[a learned potential, at 300 K with vibrations, on a structure that the potential relaxed and DFT didn't] Mg1 Ni2 Sb1 in Fm-3m: finite-temperature volume V at 300 K (MLIP, vibrations included) = 14.48 A^3/atom [experiment: volume = 13.84 Å³/atom (diffraction)]
[r2SCAN] Ba1 Be1 I6 K2 in Cmc21: magnetic moment per atom = 0.00 Bohr magnetons per atom
[r2SCAN] Ge1 Pt1 Zr1 in Pnma: magnetic moment per atom = 0.00 Bohr magnetons per atom
[r2SCAN+rVV10] As3 Li1 Si3 in Pbam: bulk modulus = 38 GPa
[r2SCAN+rVV10] Cu2 S4 W1 in P-42c: bulk modulus = 32 GPa
[r2SCAN] F1 O1 Ti1 in P4/mmm: spectral width of the transparent region above the lowest plasmon frequency = 2.00 eV, hyperbolic window width ΔE = 0.70 eV, C* = 31, L* value = 75, a* = 3, b* value = 31
[HSE06] Cr3 O12 Y2 in C222: calculated energy band gap = 3.58 eV
[r2SCAN] La1 Mo1 N3 in R3c: volume per atom = 13.1 A^3/atom
[r2SCAN+rVV10] Pt1 Te8(013) surface in Fmmm: surface energy per unit area = 0.27 J m-2
[r2SCAN] Nb1 Re1 Ti2 in F-43m: D_calc = 9.47 g cm⁻³, energy of cohesion = 6.07 eV/atom, density of states at the Fermi level = 0.57 per eV per atom
[r2SCAN+rVV10] B2 Mg1 Si2 in P-3m1: D_calc = 2.83 g cm⁻³, energy of cohesion = 4.83 eV/atom, density of states at the Fermi level = 0.036 per eV per atom
[r2SCAN+U] O4 Ta1 Ti1 in P21/c, temperature: 300 (remark: without scattering by spins): maximum directional κL at 300 K from the r2SCAN+U phonon Boltzmann transport equation = 13.85 W/m·K, r2SCAN+U BTE mean phonon thermal conductivity at 300 K neglecting phonon-isotope scattering = 10.92 W/m·K, κL along a at 300 K (BTE, r2SCAN+U) = 10.67 W/m·K, b-axis κL at 300 K from the phonon BTE with r2SCAN+U = 10.72 W/m·K, phonon thermal conductivity in the c direction at 300 K from the BTE with r2SCAN+U force constants = 13.73 W/m·K
[r2SCAN] ordered AgIn0.5Al0.5Te2(001) surface in P2221: surface energy per unit area = 0.35 J m-2
[HSE06] Al1 Ba1 La1 O6 Ti1 in F-43m: calculated direct band gap = 4.52 eV, calculated Eg (with SOC) = 4.50 eV, D_calc = 6.34 g cm⁻³, ΔE vs. competing phases = 54 meV per atom
[Boltzmann equation in PET-MAD, on a structure that the potential relaxed and DFT didn't] Na2AgAuO4 in P2/m, temperature: 300: directionally averaged lattice contribution to the thermal conductivity at 300 K (MLFF + BTE) = 13.50 W/m·K, maximum directional lattice thermal conductivity κ_lat at T = 300 K (BTE with MLIP force constants) = 32.56 W/m·K, lattice contribution to the thermal conductivity at 300 K, minimized over direction (Boltzmann equation, ML interatomic potential) = 2.85 W/m·K, lattice thermal conductivity anisotropy ratio κ_max/κ_min at 300 K (BTE, machine-learned potential) = 11.41, directionally averaged lattice thermal conductivity κL of the isotopically pure crystal at 300 K from the phonon BTE with an ML potential = 13.56 W/m·K, mean ratio of phonon linewidth to phonon frequency at 300 K from the Boltzmann equation with MLIP force constants = 2.57 %
[r2SCAN] Au6 In1 Y2 in I4/mmm: D_calc = 13.31 g cm⁻³, ΔE vs. competing phases = 65 meV per atom, energy of cohesion = 4.10 eV/atom, density of states at the Fermi level = 0.34 per eV per atom
[r2SCAN, with independent particles] B4 Co3 Ru1 in Pm, gap: HSE06, wavelength: 248, period: 100, width: 30, height: 150: film refractive index at 248 nm = 2.52, k_film(248 nm) = 2.16
[r2SCAN] Ag1 La2 Si3 in P-6m2: volume per atom = 22.8 A^3/atom
[r2SCAN] Co2 Fe1 Ni3 Pt3 in C2: energy of the lowest non-ferromagnetic order relative to the ferromagnetic state = 59 meV per magnetic atom
[r2SCAN] TmGeO in R-3m (remark: 4f moments left out): magnetic moment per atom = 0.00 Bohr magnetons per atom
[r2SCAN] fluorite-type LaH2 in Fm-3m: intrinsic resistivity at 300 K = 21.1 micro-ohm cm [experiment: resistivity = 30 μΩ cm (295 K)]
[HSE06] Co2 O3 in Pbcn, temperature: 300: c-axis lattice thermal conductivity at 300 K from the Boltzmann transport equation with HSE06 = 70.72 W/m·K
[r2SCAN+U] O9 Si3 V2 in P321: ΔEf = -2.88 eV/atom
[r2SCAN+rVV10] B7 N3 O6 in Cm: D_calc = 2.39 g cm⁻³, ΔE vs. competing phases = 31 meV per atom, energy of cohesion = 6.84 eV/atom
[r2SCAN] Ga12 Mg1 N2 in R-3m, spin polarisation off: ΔEf = -0.13 eV/atom
[r2SCAN, harmonic] Ba2 O12 Sr2 Tl1 V3 in I41/acd: r2SCAN-calculated lowest optical vibrational frequency at Γ (minus sign for imaginary modes) = 14 1/cm, highest Γ-point phonon frequency without LO-TO splitting (r2SCAN) = 870 1/cm, lowest phonon frequency at cell-doubling wave vectors from r2SCAN (negative values denote imaginary modes) = 23 1/cm, largest imaginary phonon frequency (r2SCAN, given as negative, 0 if none) = 0 1/cm, maximum phonon wavenumber at the r2SCAN level = 873 1/cm, average phonon frequency ⟨ω⟩ calculated with r2SCAN = 330 1/cm
[r2SCAN+rVV10] w-BAs: calculated energy band gap = 1.28 eV [experiment: BAs (zincblende, F-43m): band gap = 1.82 eV]
[r2SCAN+U, at 300 K with vibrations] Mo2 O7 Tm2 in I41/a: r2SCAN+U volume at 300 K including vibrational effects = 12.22 A^3/atom
[r2SCAN] Hf2 K1 Nb2 O12 Sr3 in P-4m2: RMS Fermi velocity vF,rms = 4.04 10⁵ m/s, plasma frequency along the a axis = 2.54 eV, ωp (E ∥ b) = 2.54 eV, plasma frequency ωp along c = 2.48 eV
[PBEsol] B1 Pb1 Sc2 in P63/mmc: magnetic moment per atom = 0.00 Bohr magnetons per atom
[r2SCAN] Ir1 Rh1 Sc2 in Fm-3m: intrinsic resistivity at 300 K = 4.6 micro-ohm cm
[HSE06] In2Se3 in P63mc: HSE06 conduction-band complexity factor = 7.2, effective mass m* of electrons along the axis of smallest mass from the HSE06 hybrid functional = 0.27 mₑ, me* (HSE06, heaviest direction) = 1.19 mₑ, min[E_CB2(k) − E_CB1(k)] for k near the CBM (HSE06) = 0.00 eV, assured HSE06 conduction-band complexity factor = 7.2, assured conduction-band density of states effective mass at the HSE06 level = 1.34 mₑ